Calculated properties

ZrNbTi2O8 in C222
functional: LAK
largest local spin magnetic moment μ_spin: 0.329 Bohr magnetons

Ba2MnHgS4 in P4/mmm, spins alternating (110) planes
functional: HSE03
largest local spin magnetic moment μ_spin: 4.164 Bohr magnetons

Fe5B3O9F in Cm
functional: PBE+U
largest local spin magnetic moment μ_spin: 3.760 Bohr magnetons

RbFeBr4 in P4/mmm
functional: DFT-PBEsol
largest local spin magnetic moment μ_spin: 3.503 Bohr magnetons

Ca2TiMnO6 in P4/mmm
functional: HSE03
remark: not the ground state
largest local spin magnetic moment μ_spin: 2.458 Bohr magnetons

Hf2ZrVO8 in Pmm2
functional: DFT-PBE
largest local spin magnetic moment μ_spin: 0.900 Bohr magnetons

CsMnAs in P4/nmm
functional: DFT-PBEsol
largest local spin magnetic moment μ_spin: 3.274 Bohr magnetons

FeCr2O5 in Amm2
functional: DFT (r2SCAN)
largest local spin magnetic moment μ_spin: 4.130 Bohr magnetons

Sr2MnFeO6 in Fm-3m
functional: optB88-vdW
largest local spin magnetic moment μ_spin: 2.833 Bohr magnetons

Sr5Mn4CO13 in Pm
functional: PBE+U
largest local spin magnetic moment μ_spin: 3.870 Bohr magnetons

A-site-ordered spinel CuInCr4S8
functional: vdW-DF-cx
largest local spin magnetic moment μ_spin: 3.028 Bohr magnetons
measured: ordered moment 2.54 μB (A-site ordered spinel (breathing pyrochlore), for Cr, 2 K, powder neutron diffraction)

MgMn2Se3 in Cmcm, -1.5% biaxial strain in the (001) plane
functional: DFT-PBEsol
largest local spin magnetic moment μ_spin: 4.489 Bohr magnetons